Simulation summary

compound & symmetry & case & experiment & theory & mean atomic volume [Å³/atom] \\
\hline
2H-GaP & - & (0001) in-plane biaxial strain of -0.75% & unstrained GaP (F-43m): volume 20.24 Å³/atom (diffraction) & GFN1-xTB (tight binding) & 22.3 \\
Nb$_3$CN$_2$ & P$\bar{3}$m1 & (0001) in-plane biaxial strain of +1.2% & - & PET-MAD-S 1.6 (machine-learned potential) & 11.2 \\
MnSnO$_3$ & R3c & (0001) in-plane biaxial strain of +2% & unstrained MnSnO3 (R-3): volume 12.02 Å³/atom (diffraction) & rigid-ion Morse (force field) & 12.1 \\
ordered HgS$_{0.6}$Se$_{0.4}$ & R3m & - & - & Stillinger-Weber (force field) & 26.3 \\
Ga$_2$AlN$_3$ & Cm & - & - & AM05 & 11.2 \\
Ni3Sn & R-3m & - & Ni3Sn (Fm-3m): volume 13.37 Å³/atom (diffraction) & PET-OMat-S (machine-learned potential) & 14.1 \\
Mo4SeTe7 & P3m1 & +1% uniaxial strain along [1-100] & - & rev-vdW-DF2 & 25.1 \\
rutile MgF$_2$ & - & (001) in-plane biaxial strain of +1.5% & unstrained MgF2 (P42/mnm): volume 10.88 Å³/atom (diffraction) & PET-MAD-S 1.6 (machine-learned potential) & 11.0 \\
InB$_3$N$_4$ & Imm2 & - & - & PBE+D3(BJ) & 11.4 \\
Rb$_2$Co$_4$Zn$_2$O$_7$ & P4$_2$/mnm & - & - & PBE+U & 13.9 \\
GaAl$_6$P$_7$ & Cm & - & - & MACE-MPA-0+D3(BJ) (machine-learned potential) & 20.2 \\
HfSn$_3$O$_8$ & I$\bar{4}$2m & - & - & SevenNet-l3i5 (machine-learned potential) & 11.8 \\
CdZnS2 & P63mc & -1% biaxial strain in the (10-10) plane & - & DFT-PBEsol & 21.7 \\
ZrNb5 & P2/m & - & - & DFT-PBE & 18.8 \\
SnZnO$_2$ & P3m1 & - & - & SevenNet-l3i5 (machine-learned potential) & 16.1 \\
Au$_4$NF & P$\bar{4}$3m & - & - & PW91 & 19.3 \\
3C-SiC & F$\bar{4}$3m & +3% strain applied along the [110] axis & unstrained SiC (F-43m): volume 10.35 Å³/atom (diffraction) & Vashishta (force field) & 10.5 \\
CrTiZrN$_3$ & Imm2 & (001) in-plane biaxial strain of +2% & - & DFT-PBE & 10.6 \\
Ba$_2$SrTi$_3$O$_9$ & Cmmm & 20 GPa & - & DFT-PBEsol & 11.3 \\
ordered PdNiGe$_{0.5}$Si$_{1.5}$ & Pm & (010) in-plane biaxial strain of -3.6% & - & DFT-PBE & 13.8 \\
GaSc2N3 & P3m1 & - & - & PET-MAD-S 1.6 (machine-learned potential) & 13.3 \\
Ti$_8$Mo$_4$CN$_3$ & P$\bar{3}$m1 & 12 GPa & - & DFT-PBEsol & 12.2 \\
ordered GaSe$_{0.5}$S$_{0.5}$ & P$\bar{6}$m2 & - & - & PET-OMat-S+D3(BJ) (machine-learned potential) & 23.0 \\
Al3P2Sb & P3m1 & - & - & PET-OMAD-S+D3(BJ) (machine-learned potential) & 22.4 \\
NaLaScNbO$_6$ & C2/m & - & - & DFT-PBEsol & 12.6 \\
Li$_2$BiCl$_5$ & I4/m & - & - & AM05 & 25.4 \\
ordered Hf$_{0.5}$Ti$_{0.5}$Ge & Cmmm & +3% strain applied along the [010] axis & - & DFT-PBE & 18.0 \\
TaAl$_5$ & R$\bar{3}$c & - & - & DFT-PBE & 16.3 \\
wurtzite CdTe & P6$_3$mc & (0001) in-plane biaxial strain of +0.5% & unstrained CdTe (F-43m): volume 34.01 Å³/atom (diffraction) & DFT-PBEsol & 34.4 \\
Cu$_6$InBi & Pmm2 & (001) in-plane biaxial strain of +3% & - & DFT (LDA) & 14.3 \\
TaTiO$_4$ & Cmmm & - & - & DFT (r2SCAN) & 11.3 \\
ordered In$_{0.5}$Ga$_{0.5}$Se & I4/mcm & +2.4% strain applied along the [100] axis & - & DFT-PBE & 27.9 \\